Computed values

Formula	Symmetry	Case	Functional	Result	experiment
Pb3CdSnTe5	R3m	R3m order with 29% unlike pairs	r²SCAN	a 4.533 angstrom; cell length c 55.48 angstrom; theoretical density 7.523 g/cm3; ⟨dNN⟩ 3.178 angstrom	-
BaRuN3	Pmc21	-	r²SCAN	a 4.042 angstrom; b-axis lattice constant 7.480 angstrom; cell length c 6.042 angstrom; theoretical density 5.098 g/cm3; ⟨dNN⟩ 1.772 angstrom; minimum nearest-neighbour distance for Ru 1.824 angstrom	-
Ir4Mn	C2/m	at 4 GPa	PBEsol	a 4.644 angstrom; b-axis lattice constant 2.679 angstrom; cell length c 10.92 angstrom; theoretical density 20.35 g/cm3; ⟨dNN⟩ 2.610 angstrom; shortest Mn–neighbor distance in the first coordination shell 2.563 angstrom	-
Fe2CrCSn	P4/mmm	-2% biaxial strain in the (001) plane	PBEsol	a 3.758 angstrom; cell length c 3.910 angstrom; theoretical density 8.852 g/cm3; ⟨dNN⟩ 2.050 angstrom; shortest Cr–neighbor distance in the first coordination shell 1.955 angstrom; largest Cr–ligand distance in the first coordination shell 1.955 angstrom	-
Ba3In2O6	I4/mmm	-2.4% biaxial strain in the (001) plane	r²SCAN	a 4.106 angstrom; cell length c 22.06 angstrom; theoretical density 6.585 g/cm3; ⟨dNN⟩ 2.250 angstrom; shortest O–neighbor distance in the first coordination shell 2.099 angstrom; largest O–ligand distance in the first coordination shell 2.103 angstrom	unstrained Ba3In2O6 (I4/mmm): a = 4.187, c = 21.704 Å (diffraction)
Mn2Rh3Sb	P-3m1	-	PBEsol	a 4.341 angstrom; cell length c 5.359 angstrom; theoretical density 10.26 g/cm3; ⟨dNN⟩ 2.619 angstrom	-
Cs2PdS2	Cmc21	-	HSE06	a 3.706 angstrom; b-axis lattice constant 12.72 angstrom; cell length c 12.84 angstrom; theoretical density 4.787 g/cm3; ⟨dNN⟩ 2.827 angstrom; shortest S–neighbor distance in the first coordination shell 2.391 angstrom	-
Ni2Cu2Al3	I4mm	-2.4% biaxial strain in the (001) plane	r²SCAN	a 2.850 angstrom; cell length c 20.55 angstrom; theoretical density 6.477 g/cm3; ⟨dNN⟩ 2.467 angstrom; shortest Al–neighbor distance in the first coordination shell 2.401 angstrom; largest Al–ligand distance in the first coordination shell 3.160 angstrom	-
U2BiN2	I4/mmm	+0.8% biaxial strain in the (001) plane	PBEsol	a 3.884 angstrom; cell length c 12.22 angstrom; theoretical density 12.85 g/cm3; ⟨dNN⟩ 2.463 angstrom; shortest N–neighbor distance in the first coordination shell 2.237 angstrom; largest N–ligand distance in the first coordination shell 2.237 angstrom	unstrained U2BiN2 (I4/mmm): a = 3.929 Å
Ti5Ni3Pd3Al	Imm2	at 3 GPa	r²SCAN	a 4.115 angstrom; b-axis lattice constant 12.10 angstrom; cell length c 6.741 angstrom; theoretical density 7.535 g/cm3; ⟨dNN⟩ 2.566 angstrom; shortest Al–neighbor distance in the first coordination shell 2.511 angstrom	-
Fr9Bi2Sb	Immm	-	HSE06	a 6.766 angstrom; b-axis lattice constant 9.578 angstrom; cell length c 20.30 angstrom; theoretical density 6.428 g/cm3; ⟨dNN⟩ 4.110 angstrom	-
Ca2IrGaO6	C2/m	-	r²SCAN	a 9.395 angstrom; b-axis lattice constant 5.422 angstrom; cell length c 5.485 angstrom; theoretical density 6.402 g/cm3; ⟨dNN⟩ 2.036 angstrom; lattice angle β of the conventional cell 125.6 degrees	-
NbMoTe4	Amm2	+1.6% uniaxial strain along [100]	r²SCAN+rVV10	a 3.715 angstrom; b-axis lattice constant 13.80 angstrom; cell length c 6.231 angstrom; theoretical density 7.271 g/cm3; ⟨dNN⟩ 2.742 angstrom; shortest Nb–neighbor distance in the first coordination shell 2.788 angstrom	-
C20H17N3O3	P1	at 1 GPa	rVV10	a 5.302 angstrom; b-axis lattice constant 8.829 angstrom; cell length c 9.187 angstrom; theoretical density 1.494 g/cm3; ⟨dNN⟩ 1.146 angstrom; shortest H–neighbor distance in the first coordination shell 1.062 angstrom	C20H17N3O3 (P1): a = 5.707, b = 8.886, c = 9.503 Å (single crystal, 293 K, single-crystal X-ray diffraction, on the paper's own axes)
Ba3Nb2TiO9	P-3m1	-	r²SCAN	a 5.751 angstrom; cell length c 7.044 angstrom; theoretical density 6.500 g/cm3; ⟨dNN⟩ 2.196 angstrom	-
Ti2Ag5	R-3m	at 12 GPa	r²SCAN	a 2.833 angstrom; cell length c 47.83 angstrom; theoretical density 9.514 g/cm3; ⟨dNN⟩ 2.784 angstrom; shortest Ti–neighbor distance in the first coordination shell 2.701 angstrom; largest Ti–ligand distance in the first coordination shell 2.833 angstrom	-